zirconium titanium nickel silicide ZrTiNi2Si2 in #115, with the lattice vectors of ZrTiPt2Si2 | PBEsol | directionally averaged hole effective mass (harmonic mean): 0.815 m₀ | G_Hill: 61.05 GPa | E_Hill: 143.7 GPa | stiffness matrix element C11: 160.1 GPa | stiffness matrix element C12: 26.59 GPa
lithium nickel platinum selenide Li4NiPtSe4 in #8 | PBEsol (remark: doubtful: the gap is so narrow that the bands may be inverted) | directionally averaged hole effective mass (harmonic mean): 0.604 m₀
CS14 in #166, under biaxial strain of +3% in the (0001) plane, other dimensions fixed | rVV10 | directionally averaged hole effective mass (harmonic mean): 2.787 m₀ | energy relative to the unstrained structure: 3.860 meV/atom | ⟨σ∥⟩ (tension positive): 0.726 GPa
GeH8 in #119, P = 1 GPa | vdW-DF (remark: doubtful) | directionally averaged hole effective mass (harmonic mean): 3.797 m₀
2H-GaS, +6.75% shear deformation between [11-20] and [1-100] | r2SCAN+D3(BJ) | directionally averaged hole effective mass (harmonic mean): 0.477 m₀ | energy relative to the unstrained structure: 13.91 meV/atom | shear stress τ: 3.081 GPa
Mo2VReTe8 in Imm2, +2% biaxial strain in the (010) plane, other dimensions held | r2SCAN+rVV10 (remark: doubtful: the gap is so narrow that the bands may be inverted) | directionally averaged hole effective mass (harmonic mean): 1.425 m₀
Rb4O8ICl3 in #44, -1% axial strain in the [010] direction | PBEsol | directionally averaged hole effective mass (harmonic mean): 1.675 m₀ | energy relative to the unstrained structure: 0.239 meV/atom | axial stress under uniaxial loading (tensile positive): -0.264 GPa
Ne in #229 | TASK (remark: doubtful) | directionally averaged hole effective mass (harmonic mean): 2.206 m₀
In2Se3S2 in Cm | PBEsol+D3 (remark: doubtful) | directionally averaged hole effective mass (harmonic mean): 0.957 m₀
sodium lanthanum arsenide Na3LaAs2 in #164 | LDA | directionally averaged hole effective mass (harmonic mean): 0.649 m₀
KAgC2N2 in R-3m, -1% uniaxial strain along [1-100] | PBEsol | directionally averaged hole effective mass (harmonic mean): 2.658 m₀ | energy relative to the unstrained structure: 0.087 meV/atom | axial stress under uniaxial loading (tensile positive): -0.067 GPa
C12H16CdN2S8 in #12 | LDA (remark: doubtful) | directionally averaged hole effective mass (harmonic mean): 2.877 m₀
yttrium lutetium tantalum oxide Y3Lu3Ta2O14 in #5, +2.4% shear deformation between [010] and [001] | PBEsol | directionally averaged hole effective mass (harmonic mean): 1.782 m₀ | energy relative to the unstrained structure: 2.245 meV/atom | shear stress τ: 2.318 GPa
wurtzite InP in P63mc | vdW-DF-cx | directionally averaged hole effective mass (harmonic mean): 0.130 m₀; vs measured: InP (P63mc): hole mass = 0.81 m_e (nanostructure, along c, magneto-photoluminescence up to 29 T)
Mg2Cd3S3Se2 in #160 | PBEsol | directionally averaged hole effective mass (harmonic mean): 0.342 m₀
strontium molybdenum selenide SrMoSe4 in #141 | TASK | directionally averaged hole effective mass (harmonic mean): 1.633 m₀